DFT results

compound & space group & case & method & remark & result & observed \\
\hline
ordered HgSe0.25Te0.75 & P3m1, trigonal & - & SevenNet-l3i5+D3(BJ) (machine-learned potential) & - & energy of formation -0.11 eV per atom & - \\
BaMgPb & Pnma, orthorhombic & - & PET-OMAD-S (machine-learned potential) & - & bulk modulus 28 GPa & - \\
CoVS3 & P21/m & - & r²SCAN & - & volume 15.1 Å³ per atom & - \\
TlSnBi & P3m1 & - & HSE & doubtful: it includes the strain energy of another functional's geometry & energy of formation 0.10 eV per atom & - \\
YBiO4 & C2/c & - & GGA-PBEsol & - & bulk modulus 136 GPa & - \\
ScAlTe2 & P-3m1 & 4 + 4 superlattice & GGA-PBEsol & - & elastic Debye temperature 276.0 K & - \\
ordered Zr0.5Ti0.5Al3 & P4/nmm, tetragonal & 2 + 2 superlattice & GGA-PBEsol & - & volume 16.3 Å³ per atom & - \\
VPdIr2Pt2 & Cm & 2 + 2 superlattice & LDA & doubtful: it includes the strain energy of another functional's geometry & energy of formation -0.21 eV per atom & - \\
ZrNbAl & P4/nmm, tetragonal & - & GGA-PBEsol & - & reflectance at 589 nm 49.98 %; refractive index at 589 nm 3.252; extinction coefficient at 589 nm 2.815; refractive index at 193 nm 1.490; extinction coefficient at 193 nm 1.878 & - \\
Hf4InGaC2 & P-3m1, trigonal & 3 + 3 superlattice & r²SCAN & - & energy of formation -0.83 eV per atom & - \\
HfTiZr2S2Se6 & Pm, monoclinic & 1 + 1 superlattice & OFR2 & - & hole mass (harmonic mean over directions) 0.300 m_e; median energy of the optical transitions 2.399 eV & - \\
ZrTaNbN & P21/m, monoclinic & 2 + 2 superlattice & BEEF-vdW & - & density of states within about 0.4 eV of the Fermi level 0.722 states/eV per atom & - \\
ordered In0.5Ga0.5P & P3m1, trigonal & 3 + 3 superlattice & MACE-MPA-0+D3(BJ) (machine-learned potential) & - & volume 23.1 Å³ per atom & - \\
CsSrSb & P4/nmm, tetragonal & - & LDA & - & hole mass (harmonic mean over directions) 1.005 m_e & - \\
Ca2Al4SnGe & Cmmm, orthorhombic & - & PET-OMAD-S (machine-learned potential) & - & energy of formation -0.26 eV per atom & - \\
Ti6SnPb & Pm-3, cubic & 1 + 1 superlattice & r²SCAN & - & volume 18.1 Å³ per atom & - \\
CrCoSi & P63/mmc, hexagonal & - & PET-OMat-S (machine-learned potential) & - & energy of formation -0.34 eV per atom & - \\
Fe4Pt6CoNi & P4/mmm, tetragonal & 2 + 2 superlattice & HSE & - & computed band gap 0.00 eV & - \\
CdAlPd2 & Fm-3m, cubic & - & optB86b-vdW & - & density of states within about 0.4 eV of the Fermi level 0.373 states/eV per atom & - \\
TiSiO4 & I41md, tetragonal & - & rSCAN & - & hole mass (harmonic mean over directions) 1.566 m_e & - \\
Ti6SnGeN2 & Amm2, orthorhombic & 1 + 1 superlattice & GGA-PBEsol & - & volume 13.8 Å³ per atom & - \\
Ba3Sr3Sn2O2 & R-3m, rhombohedral & 2 + 2 superlattice & MACE-MPA-0 (machine-learned potential) & - & energy of formation -1.49 eV per atom & - \\
InBiSe2 & R-3m, rhombohedral & - & r2SCAN+D3(BJ) & - & volume 27.9 Å³ per atom & - \\
Ti4SnSb & P-6m2, hexagonal & 1 + 1 superlattice & TPSS & - & density of states within about 0.4 eV of the Fermi level 1.062 states/eV per atom & - \\
NbCrB3 & Amm2 & 1 + 1 superlattice & SevenNet-l3i5 (machine-learned potential) & - & energy of formation -0.53 eV per atom & - \\
Rb2ZrI3Br3 & R-3m, rhombohedral & 2 + 2 superlattice & TPSS & - & computed band gap 2.14 eV & - \\
TaTiCo6 & P4/nmm, tetragonal & 2 + 2 superlattice & MACE-MPA-0 (machine-learned potential) & - & bulk modulus 194 GPa & - \\
BeMgCdSSe2 & Pmm2, orthorhombic & 1 + 1 superlattice & r²SCAN & - & volume 22.6 Å³ per atom & - \\
delafossite CuAlO2 & R-3m, rhombohedral & - & BLYP & doubtful & hole mass (harmonic mean over directions) 1.187 m_e & hole mass = 0.6 m_e (delafossite 3R, single crystal, in the basal plane, 300 K, ARPES) \\
LiScS2 & P3m1 & - & HSE & - & onset of strong absorption (10 per μm) 3.607 eV; reflectance at 589 nm 19.73 %; refractive index at 589 nm 2.598; extinction coefficient at 589 nm 0.000; refractive index at 193 nm 2.289; extinction coefficient at 193 nm 1.818 & - \\
Lu2NAs & R-3m, rhombohedral & - & r²SCAN & - & density 10.31 g/cm³; mean distance to the nearest neighbour 2.542 Å; lattice constant a 3.635 Å; lattice constant c 18.53 Å; mean distance from Lu to its 3 nearest neighbours 2.470 Å & - \\
Mg2Ga2S5 & - & two-dimensional structure, two layers, parallel, S over S & HISS & - & computed smallest direct gap 3.001 eV & - \\